Calculated properties

Calculations on Cd1 Hg2 Te4 Zn1 in No. 115 with DFT (PBEsol) yield an atomic volume of 32.7 Å³/atom.
Calculations on Al6 Ga2 Mn1 in No. 174 with r2SCAN meta-GGA yield an atomic volume of 15.6 Å³/atom.
Calculations on Hg1 Se1 Te4 Zn4 in No. 8 with Stillinger-Weber (force field) yield an atomic volume of 28.1 Å³/atom.
Calculations on Fe1 Mn1 Ti2 in No. 221 with DFT (PBEsol) yield an atomic volume of 12.5 Å³/atom.
Calculations on Cs2PbZn2S4 in C2/m with r2SCAN meta-GGA yield an atomic volume of 27.9 Å³/atom.
With r2SCAN+D3(BJ), we obtain for SiCl3 in R-3 an atomic volume of 28.3 Å³/atom.
With DFT-LDA, we obtain for α-Li3N (-1% (0001) biaxial strain) an atomic volume of 10.6 Å³/atom. Measurements on unstrained Li3N (P6/mmm) find a volume of 11.36 Å³/atom (diffraction).
With PET-OMat-S (machine-learned potential), we obtain for Al1 Hf2 N5 Ti1 W1 in No. 44 (uniaxial [010] strain of -1%) an atomic volume of 10.3 Å³/atom.
With r2SCAN+D3(BJ), we obtain for C9H3BCl4F2N2 in P-1 (at 1.5 GPa) an atomic volume of 12.3 Å³/atom. When C9H3BCl4F2N2 (P-1) at ambient pressure is measured, the volume is 13.74 Å³/atom (90 K, diffraction).
With MACE-MPA-0 (machine-learned potential), we obtain for Al5 Co1 Pd4 in No. 123 an atomic volume of 13.8 Å³/atom.
Calculations on BiAs2InSe2Te4 in Pm with r2SCAN+rVV10 yield an atomic volume of 29.3 Å³/atom.
With vdW-DF2, we obtain for Cl1 Co1 Te1 in No. 11 an atomic volume of 23.5 Å³/atom.
Calculations on CsRbCaH4 in Cmcm with r2SCAN meta-GGA yield an atomic volume of 22.3 Å³/atom.
Calculations on Ag1 Sb1 Sn1 in No. 156 with DFT (PBEsol) yield an atomic volume of 24.5 Å³/atom.
With r2SCAN meta-GGA, we obtain for Mg1 O8 S2 Sr1 in No. 148 an atomic volume of 11.7 Å³/atom.
Calculations on Al2 B6 Zn1 in No. 194 with SevenNet-0 (machine-learned potential) yield an atomic volume of 8.9 Å³/atom.
With r2SCAN meta-GGA, we obtain for L12 HfIr3 an atomic volume of 15.3 Å³/atom. In experiments on it, the volume is 15.23 Å³/atom (diffraction).
Calculations on As1 P2 S6 Tl1 in No. 4 with HSE06 hybrid DFT yield an atomic volume of 27.2 Å³/atom.
With DFT (PBEsol), we obtain for Cr1 Ga2 O8 Te1 in No. 65 (+1.2% (001) biaxial strain) an atomic volume of 10.4 Å³/atom.
With r2SCAN meta-GGA, we obtain for O3 Pb1 Zr1 in No. 11 (uniaxial [010] strain of -2.4%) an atomic volume of 13.8 Å³/atom. Experimentally, unstrained O3 Pb1 Zr1 (Pbam) has a volume of 14.27 Å³/atom (100 K, diffraction).
With DFT (PBEsol), we obtain for cubic BaZrO3 an atomic volume of 14.6 Å³/atom. Experiment gives it a volume of 14.73 Å³/atom (diffraction).
Calculations on Mn2 S8 Ti1 V1 in No. 2 with r2SCAN+rVV10 yield an atomic volume of 18.4 Å³/atom.
Calculations on C2H6Cd in No. 14 (at p = 4 GPa) with rVV10 yield an atomic volume of 8.4 Å³/atom. As measured, C2H6Cd (P21/c) at ambient pressure has a volume of 11.16 Å³/atom (150 K, diffraction).
With AM05, we obtain for MgBeHg2Te4 in P3m1 an atomic volume of 31.6 Å³/atom.
With PET-MAD-S 1.6 (machine-learned potential), we obtain for wurtzite-derived Mg2PN3 an atomic volume of 10.8 Å³/atom. In the lab, Mg2PN3 (Cmc21) shows a volume of 10.87 Å³/atom (diffraction).
With SevenNet-0 (machine-learned potential), we obtain for MnFe2Co2 in Fmm2 (remark: doubtful: it relaxed to a cell whose proportions differ from the given one's by over 8%) an atomic volume of 11.0 Å³/atom.
Calculations on Pd1 Pt1 Rh6 in No. 65 with r2SCAN meta-GGA yield an atomic volume of 14.0 Å³/atom.
Calculations on Mo2 S5 Te3 W2 in No. 156 (uniaxial [11-20] strain of -0.8%) with BEEF-vdW yield an atomic volume of 21.7 Å³/atom.
Calculations on Sc3TiPd4 in I4/mmm (-1% biaxial strain in the (001) plane) with PET-MAD-S 1.6 (machine-learned potential) yield an atomic volume of 17.2 Å³/atom.
Calculations on Ga2NAs in R3m with DFT (PBEsol) yield an atomic volume of 16.7 Å³/atom.
With HSE06 hybrid DFT, we obtain for Br6 K2 Sn1 in No. 87 an atomic volume of 34.7 Å³/atom.
With DFT (PBEsol), we obtain for Co2CuAl4 in C2/m an atomic volume of 13.4 Å³/atom.